1. PbGeSSe in R3m: DFT-PBEsol volume 24 Å³ per atom
2. wurtzite GaN in P63mc: DFT-PBEsol volume 12 Å³ per atom [expt.: volume 11.52 Å³/atom (diffraction)]